Computed values

At the PBEsol+D3 level, a neutral Zn-site vacancy (site 6 of 8) in rhombohedral ordered ZnS₀.₁₂₅Se₀.₈₇₅ (space group R3m, #160) (48-atom cell) shows a computed largest gap near E_F of 1.014 eV and a computed HOMO-LUMO energy gap ΔE_HL of 0.000 eV. According to DFT-HSE06, a neutral H interstitial defect in rhombohedral ZnSnO₃ (zinc metastannate) (space group R32, #155) (40-atom cell) has a computed largest gap near E_F of 2.778 eV and a computed HOMO-LUMO energy gap ΔE_HL of 0.000 eV. Experiment gives undoped ZnSnO3 (R-3) an optical gap of 3.7 eV (at an unstated temperature, by optical absorption). At the r²SCAN+D3(BJ) level, orpiment (As2S3) (space group P21/c) shows a computed largest gap near E_F of 2.140 eV and a computed HOMO-LUMO energy gap ΔE_HL of 2.140 eV. In experiments on As2S3 (P21/c), the band gap is 2.6 eV (monoclinic). At the evGW0@PBEsol level, a S dopant on an O site (site 4 of 4) in orthorhombic ordered CuIn₀.₅Ga₀.₅O₂ (space group Imm2, #44) (1 in 16) shows a computed largest gap near E_F of 1.822 eV and a computed HOMO-LUMO energy gap ΔE_HL of 1.822 eV. According to DFT-HSE06, tetragonal ordered KTa₀.₅Nb₀.₅O₃ (space group I4mm, #107) has a computed largest gap near E_F of 2.967 eV and a computed HOMO-LUMO energy gap ΔE_HL of 2.967 eV. In the lab, KTa0.5Nb0.5O3 (alloy) shows a band gap of 3.6 eV. At the DFT-PBEsol level, Si substituting for P (site 2 of 2) in Al6P2As3Sb (space group Pm) (1 in 8) shows a computed largest gap near E_F of 0.678 eV and a computed HOMO-LUMO energy gap ΔE_HL of 0.000 eV. According to DD-r²SCANH, HgGa2Se3Te (space group P1) has a computed largest gap near E_F of 1.820 eV and a computed HOMO-LUMO energy gap ΔE_HL of 1.820 eV. At the M06-SX level, zinc-blende CdTe (space group F-43m) shows a computed largest gap near E_F of 1.581 eV and a computed HOMO-LUMO energy gap ΔE_HL of 1.581 eV. In the lab, CdTe (F-43m) shows a band gap of 1.44 eV (β, 300 K). According to mTASK, Sc substituting for Ca in CaAl2O4 (space group P21/m) (1 in 4) has a computed largest gap near E_F of 5.203 eV and a computed HOMO-LUMO energy gap ΔE_HL of 1.289 eV. According to HSE06+D3(BJ), a Sb dopant on a Si site in orthorhombic silicon diselenide (space group Ibam, #72) (1 in 16) has a computed largest gap near E_F of 1.038 eV, a computed HOMO-LUMO energy gap ΔE_HL of 0.978 eV, a total spin magnetic moment of the cell of 1 μ_B and a maximum spin magnetic moment on a single atom of 0.210 μ_B. Experimentally, undoped SiSe2 (phase not stated) has a band gap of 2.4 eV. According to DFT-HSE06, neutral interstitial Mg in orthorhombic Ca₃MgO₄ (space group Pmmm, #47) (32-atom cell) has a computed largest gap near E_F of 3.771 eV and a computed HOMO-LUMO energy gap ΔE_HL of 1.062 eV. According to r²SCAN+D3(BJ)-ATM, an As dopant on a Te site in orthorhombic K₃NbSe₂Te₂ (space group Fmm2, #42) (1 in 8) has a computed largest gap near E_F of 0.961 eV and a computed HOMO-LUMO energy gap ΔE_HL of 0.367 eV. According to DFT-HSE06, a neutral Zn-on-Al antisite in Zn2InAl3O8 (space group R-3m) (28-atom cell) has a computed largest gap near E_F of 3.490 eV, a computed HOMO-LUMO energy gap ΔE_HL of 0.000 eV, a total spin magnetic moment of the cell of 1 μ_B and a maximum spin magnetic moment on a single atom of 0.200 μ_B. According to DFT-HSE06, monoclinic Cd₃Hg₄Te₇ (space group Cm, #8) has a computed largest gap near E_F of 0.514 eV and a computed HOMO-LUMO energy gap ΔE_HL of 0.514 eV. According to DFT-r2SCAN, a neutral O-site vacancy in tetragonal Al₄CN₂O (space group I-42m, #121) (40-atom cell) has a computed largest gap near E_F of 2.216 eV and a computed HOMO-LUMO energy gap ΔE_HL of 2.216 eV. At the DFT-HSE06 level, a neutral Se vacancy (site 1 of 3) in Cd5ZnS3Se3 (space group R3) (24-atom cell) shows a computed largest gap near E_F of 1.935 eV and a computed HOMO-LUMO energy gap ΔE_HL of 1.935 eV.